First-principles data

Crystal & Space group & Case & experiment & Functional & Remark & Calculated band gap [eV] \\
\hline
BiIn$_{2}$SbS$_{6}$ & Pmn2$_{1}$, orthorhombic & (100) plane strained biaxially by +0.75% & - & HSE & - & 2.31 \\
AlGa$_{6}$N$_{7}$ & I$\bar{4}$m2, tetragonal & - & - & GW (G₀W₀@r²SCAN) & - & 3.27 \\
Ga$_{3}$AsSb$_{2}$ & Imm2, orthorhombic & - & - & CAM-B3LYP & - & 2.86 \\
Cu$_{3}$Fe & P4/mmm, tetragonal & - & - & HSE & - & 0.00 \\
CdTi & P-6m2 & - & - & optB88-vdW & - & 0.00 \\
Sr$_{2}$Li$_{3}$NaSe$_{4}$ & Cm, monoclinic & - & - & DD-RSH-CAM & - & 4.68 \\
Ti3Ru3BP2 & P-62m & on the lattice of Sc3Ru3BP2 & - & HSE & - & 0.00 \\
MgCN2 & R-3m & -2% biaxial strain in the (0001) plane & - & Hartree-Fock & - & 12.29 \\
In2Al4P3Sb3 & P3m1 & -1% biaxial strain in the (11-20) plane & - & r²SCAN+D3(BJ)-ATM+SOC & - & 0.00 \\
Zn$_{6}$Ta$_{2}$Sc & P6/mmm, hexagonal & - & - & TM & - & 0.00 \\
In5GaP4Sb2 & C222 & - & - & HSE & - & 0.68 \\
PtLa & Cmcm, orthorhombic & - & band gap = 0 eV (a metal, no gap) & HSE & - & 0.00 \\
AuSrGe$_{3}$ & I4mm, tetragonal & - & - & HISS & - & 0.00 \\
lead hafnium oxide & P2$_{1}$/m, monoclinic & - & PbHfO3 (perovskite, Pbam): band gap = 3.4 eV (optical measurement) & TPSSh & - & 3.08 \\
RhLiNa$_{2}$H$_{6}$ & P$\bar{3}$m1, trigonal & - & - & RS-DDH & - & 5.36 \\
inverse Heusler SnRuMn$_{2}$ & F$\bar{4}$3m, cubic & (111) plane strained biaxially by -0.5% & - & HISS & - & 0.00 \\
Sn$_{2}$AuNi$_{2}$ & P3m1, trigonal & at 6 GPa & - & HSE12 & - & 0.00 \\
tantalum(V) oxide & C2/m, monoclinic & - & Ta2O5 (phase not stated): band gap = 3.9 eV & B1WC & doubtful: a label or description may not fit the structure that was computed & 4.52 \\
MoTi$_{3}$C$_{2}$N$_{2}$ & Cmmm, orthorhombic & - & - & GGA-PBEsol & - & 0.00 \\
VNb$_{4}$CN$_{4}$ & P$\bar{6}$m2, hexagonal & - & - & HSE12s+SOC & - & 0.00 \\
Ru$_{4}$GeSi$_{3}$ & R3, rhombohedral & at 8 GPa & - & HISS & - & 0.95 \\
B27 titanium monosilicide & - & (001) plane strained biaxially by -0.5% & unstrained TiSi (Pnma): band gap = 0 eV (metallic, no gap) & r²SCAN & - & 0.00 \\
GaNa$_{4}$I$_{5}$ & C2/m, monoclinic & - & - & HSE & - & 3.82 \\
CdClI & P3m1, trigonal & - & - & HSE & - & 3.01 \\
LaBa$_{2}$SbO$_{6}$ & R$\bar{3}$, rhombohedral & - & - & HSE & - & 5.80 \\
iron(IV) fluoride & Cmmm, orthorhombic & uniaxial [100] strain of +1.5%, laterally clamped & - & r²SCAN+rVV10 & not the ground state; doubtful: two programs disagree under rVV10 & 0.96 \\
Na$_{2}$SiSeO$_{6}$ & R3, rhombohedral & (11$\bar{2}$0) plane strained biaxially by +0.75% & - & r²SCAN0 & - & 6.52 \\
aluminium niobate & F$\bar{4}$3m, cubic & constrained to the AlVO$_{4}$ lattice & - & HSE & - & 6.70 \\
AlAuTe$_{2}$ & I$\bar{4}$2d, tetragonal & - & - & TASK & - & 1.37 \\
IrNaSe$_{2}$ & P$\bar{3}$m1, trigonal & - & - & GAM & - & 0.81 \\
Ba2TlTaO6 & Fm-3m & +1.6% uniaxial strain along [001] & - & GLLB-SC & - & 4.13 \\
Al$_{2}$SbBi & I$\bar{4}$2d, tetragonal & - & - & TASK & - & 1.85 \\